Computed values

## NiSi [Pmmn], +1.2% uniaxial strain along [010]
MACE-MPA-0 (machine-learned potential) results
remark: doubtful: it relaxed to a cell whose proportions differ from the given one's by over 8%; without LO-TO splitting
highest zone-center phonon: 346 cm-1
experiment: NiSi (Pnma): highest zone-centre phonon = 398 cm⁻¹ (film, Raman scattering at room temperature)

## Hf2ZrNbO8 [P-4m2], -0.5% biaxial strain in the (110) plane
PBEsol results
remark: doubtful
density of states within about 0.4 eV of the Fermi level: 0.259 states/eV per atom

## HfZrN₂F₂ [P4̄m2, tetragonal], ε_[110] = +3%, uniaxial
HSE06@PBE results
calculated band gap: 4.9 eV

## TaReS₂Se₂ [P3m1, trigonal]
LDA results
density of states within about 0.2 eV of the Fermi level: 0.736 states/eV per atom
largest spin moment on one atom: 0.000 μB

## CoAu₂Cu₃ [P2/m, monoclinic]
PBE results
lattice constant a: 4.609 Å
lattice constant b: 2.727 Å
lattice constant c: 6.734 Å
density: 12.78 g/cm³
mean distance to the nearest neighbour: 2.610 Å
β of the conventional cell: 99.00 °

## NiIn₂ [P3̄m1, trigonal]
PBE results
density of states within about 0.2 eV of the Fermi level: 0.586 states/eV per atom
mean Fermi velocity: 6.243 10⁵ m/s

## K₂TaSbO₆ [Fm3̄m, cubic]
MACE-MPA-0 (machine-learned potential) results
longitudinal speed of sound in a polycrystal: 7.020 km/s
transverse speed of sound in a polycrystal: 4.274 km/s
elastic Debye temperature: 597.3 K

## C15 KBi₂
r²SCAN results
remark: doubtful
formation energy: -0.3 eV/atom

## SrCo3Mn4O12 [Im-3]
r²SCAN results
magnetic moment: 1.1 μB/atom

## Co₂Ag₃Cu [P2/m, monoclinic]
EAM (force field) results
shear modulus (Hill average): 24.59 GPa
Young's modulus (Hill average): 69.53 GPa
Poisson's ratio (Hill average): 0.414
longitudinal speed of sound in a polycrystal: 4.163 km/s
transverse speed of sound in a polycrystal: 1.596 km/s
elastic Debye temperature: 221.1 K

## BaSrHf₂O₆ [P4/mmm, tetragonal], ε_[001] = +1.2%, uniaxial
PBEsol results
volume: 14 Å³/atom

## TaNbSb2 [Imm2]
PBEsol results
longest distance from Nb to its first shell of neighbours: 2.780 Å

## rock-salt SnTe [Fm-3m]
PET-OMAD-S (machine-learned potential) results
remark: without LO-TO splitting
highest zone-center phonon: 32 cm-1
experiment: zone-centre TO phonon = 3.2 meV (rock salt, 4 K)

## α-B2O3 [P3121]
vdW-DF-C09 results
volume: 9 Å³/atom
experiment: volume = 9.05 Å³/atom (diffraction)

## Ga₂PAs [P3m1, trigonal], fixed In₂PAs cell
WC results
calculated band gap: 0.0 eV
experiment: unstrained GaP0.5As0.5 (alloy, F-43m): band gap = 2.05 eV

## Ba₂ZrSnO₆ [Fm3̄m, cubic]
rigid-ion Morse (force field) results
shear modulus (Hill average): 96.30 GPa
Young's modulus (Hill average): 242.0 GPa
elastic constant C11: 307.7 GPa
elastic constant C12: 94.43 GPa
elastic constant C44: 89.98 GPa
Poisson's ratio (Hill average): 0.256